Task: estimate the DFT-r2SCAN result for ZrVB2 (Amm2).
Answer: atomic volume 11.4 Å^3/atom

Task: estimate the DFT-r2SCAN result for monoclinic KNaCdO$_2$ (#12).
Answer: atomic volume 17.9 Å^3/atom

Task: estimate the DFT-r2SCAN result for orthorhombic Y$_3$PS$_6$ (#36).
Answer: atomic volume 23.8 Å^3/atom

Q: What does r²SCAN+U give for rhombohedral Sr$_3$La$_2$CoFe$_4$O$_{15}$ (#166)?
A: The atomic volume is 11.6 Å^3/atom.

Task: estimate the DFT-r2SCAN result for orthorhombic Rh$_2$ZrSn (#59).
Answer: atomic volume 17.0 Å^3/atom

Q: What does r²SCAN+rVV10 give for monoclinic Cs$_2$PbZn$_2$Se$_4$ (#12)?
A: The atomic volume is 30.1 Å^3/atom.

Q: What does r²SCAN+rVV10 give for trigonal CsPbHoCl$_6$ (#149)?
A: The atomic volume is 36.4 Å^3/atom.

Task: estimate the DFT-r2SCAN result for Ni2CoPdTe6 (R3).
Answer: atomic volume 22.2 Å^3/atom

Task: estimate the DFT-r2SCAN result for tetragonal HfZrGa$_6$ (#123).
Answer: atomic volume 17.0 Å^3/atom

Q: What does DFT-r2SCAN give for tetragonal Rh$_2$PdIn$_4$ (#139)?
A: The atomic volume is 18.7 Å^3/atom.

Task: estimate the DFT-r2SCAN result for ScNb5 (Cmmm).
Answer: atomic volume 18.7 Å^3/atom

Q: What does r²SCAN+rVV10 give for orthorhombic Sr$_2$CuZrSe$_5$ (#36)?
A: The atomic volume is 24.7 Å^3/atom.

Experimentally, Ca3Al2N4 (P212121) has a volume of 13.71 Å³/atom (293 K, diffraction).
Q: What does DFT-r2SCAN give for orthorhombic Ca$_3$Al$_2$N$_4$ (#19)?
A: The atomic volume is 13.6 Å^3/atom.

Task: estimate the r²SCAN+rVV10 result for triclinic C$_{14}$H$_{14}$FNO$_2$ (#2).
Answer: atomic volume 8.7 Å^3/atom

Task: estimate the DFT-r2SCAN result for orthorhombic Ti$_2$TaV$_2$B$_6$ (#65).
Answer: atomic volume 9.6 Å^3/atom

Q: What does DFT-r2SCAN give for Ac2H2SeS (P-3m1)?
A: The atomic volume is 21.2 Å^3/atom.